CoP2O6 (C2/c): theory against experiment

Volume. Calculations give 11.8 Å³/atom with r²SCAN, 11.92 Å³/atom with r²SCAN+U and 11.69 Å³/atom with r²SCAN+U+rVV10. In the lab it is 11.84 Å³/atom (diffraction).